Benchmark for K2TeClF5 (P21/c)

Volume
- measured: 19.96 Å³/atom (diffraction)
- calculated, DFT-r2SCAN: 19.66 Å³/atom